Simulation summary

| formula | space group | case | functional | remark | result | measured |
|---|---|---|---|---|---|---|
| wurtzite CdTe | - | +1.2% shear strain between [11-20] and [1-100] | HSE06 | - | calculated smallest direct gap 1.517 eV; hole mass (harmonic mean over directions) 0.239 m_e; energy relative to the unstrained cell 0.214 meV/atom; shear stress 0.163 GPa | CdTe (P63mc): band gap 1.47 eV (film, UV-Vis absorption); unstrained CdTe (F-43m): hole mass 0.72 mₑ (of the heavy hole) |
| C7H5NS5 | P-1 | -1.5% uniaxial strain along [100] | HISS | - | calculated smallest direct gap 2.187 eV | - |
| Mg2Pb4I11Br | Pm | - | rVV10 | - | calculated smallest direct gap 2.179 eV | - |
| GeSi5 | P-3m1 | - | GFN1-xTB (tight binding) | - | calculated smallest direct gap 0.869 eV | - |
| monoclinic ZrO2 | P21/c | +2.25% shear strain between [100] and [010] | HSE06 | - | calculated smallest direct gap 5.342 eV; energy relative to the unstrained cell 2.441 meV/atom; shear stress 2.960 GPa | unstrained ZrO2 (monoclinic, P21/c): smallest direct gap 5.3 eV (electron energy loss spectroscopy) |
| Bi6O8S | R-3 | at 7.5 GPa | OFR2 | - | calculated smallest direct gap 1.970 eV | - |
| delafossite YCuO2 | R-3m | - | LAK | - | calculated smallest direct gap 3.045 eV | - |
| La2CdPtO6 (lanthanum cadmium platinum oxide) | R-3 | - | GW (G₀W₀@r2SCAN) | - | calculated smallest direct gap 3.453 eV | - |
| Mg4Te2I3Br | Cm | - | HISS | - | calculated smallest direct gap 2.588 eV; hole mass (harmonic mean over directions) 0.414 m_e | - |
| K3Ag3SbAs | R3m | - | HSE06 | - | calculated smallest direct gap 1.877 eV; median energy of the optical transitions 3.673 eV | - |
| In2PbCl2Br2 | C2/m | -2.4% biaxial strain in the (001) plane | DD-r2SCANH | - | calculated smallest direct gap 3.040 eV | - |
| Zn4HgS2Te3 | Cm | - | HSE06 | - | calculated smallest direct gap 1.528 eV | - |
| Ba2YInAg2S2Se4 | C2/m | - | vdW-DF2 | - | calculated smallest direct gap 0.518 eV | - |
| Be2Sn2P3Sb | C2 | - | DD-PBE0 | - | calculated smallest direct gap 0.981 eV | - |
| Ga4In3P5As2 | R3m | +3% biaxial strain in the (0001) plane | HSE06 | - | calculated smallest direct gap 0.857 eV | - |
| C4H6N2Te2Pb | Pmmn | at 1 GPa | evGW@r2SCAN | - | calculated smallest direct gap 3.493 eV | - |
| Li4WO5 (lithium tungsten oxide) | I4 | - | AM05 | - | calculated smallest direct gap 3.215 eV | Li4WO5 (P-1): band gap 4.12 eV (powder, UV-Vis diffuse reflectance) |
| Mg2PbSnS4 (magnesium lead tin sulfide) | P2/m | - | PBEsol | - | calculated smallest direct gap 0.879 eV | - |
| cinnabar (HgS) | - | -0.75% biaxial strain in the (11-20) plane | HSE06+D3 | doubtful: two programs disagree under rev-vdW-DF2 | calculated smallest direct gap 2.571 eV | unstrained HgS (P3121): band gap 2.0 eV (red form) |
| In3Al2P5 (indium aluminum phosphide) | R3m | -3% biaxial strain in the (11-20) plane, other dimensions held | r2SCAN | - | calculated smallest direct gap 1.893 eV | In3Al2P5 (alloy, P63mc): band gap 2.23 eV (nanostructure, 300 K, photoluminescence) |
| Tl2HfBr5I | I4mm | - | rev-vdW-DF2 | - | calculated smallest direct gap 2.607 eV | - |
| sellaite (MgF2) | - | - | HSE06@PBE | - | calculated smallest direct gap 9.457 eV | band gap 12.4 eV (reflectance) |
| B6AlPSb6 | Imm2 | - | HISS | - | calculated smallest direct gap 1.743 eV | - |
| MgBi2O6 (magnesium bismuth oxide) | P-31m | - | HSE12 | - | calculated smallest direct gap 2.177 eV | MgBi2O6 (P42/mnm): band gap 1.8 eV (approximate, n-type conducting) |